When hexagonal Ti5Si3 is calculated with DFT-r2SCAN, the magnetic moment is 0.00 μB/atom.
We ran DFT-r2SCAN on strontium oxide (SrO3) (Aea2, #41) and found that its formation energy from the elements is -1.51 eV/atom.
We ran a Pourbaix diagram (r2SCAN, with tabulated energies of ions and oxides) on Cu3In (P63/mmc) (pH: 7) and found that its aqueous decomposition free energy ΔG_pbx at 1.23 V and pH 7 is 2.10 eV/atom, its mole fraction of constituent elements other than O and H leached or evolved as gas at 1.23 V, pH 7 is 0.00 % and its V(O-containing solid products)/V(parent) at pH 7, E = 1.23 V is 2.3.
When chalcopyrite ZnGeSb2 is calculated with r2SCAN with the gap of HSE06, with independent particles, the 365 nm k value of the film is 2.08 and the film refractive index at 365 nm is 3.67.